How well do first-principles methods describe Nd2AlO3N (I4mm)?

Density
- calculated, r²SCAN: 7.27 g/cm³
- calculated, GGA-PBEsol: 7.543 g/cm³
- calculated, GGA-PBE: 7.12 g/cm³
- measured: 7.05 g/cm³ (tetragonal, experimental, not X-ray)

Volume
- calculated, MACE-MPA-0 (machine-learned potential): 12.4 Å³/atom
- calculated, BEEF-vdW: 12.55 Å³/atom
- calculated, GGA-PBE: 12.58 Å³/atom
- calculated, r²SCAN: 12.32 Å³/atom
- calculated, GGA-PBEsol: 11.87 Å³/atom
- measured: 12.28 Å³/atom (diffraction)

Lattice constant c
- calculated, GGA-PBEsol: 12.3 Å
- measured: 12.53 Å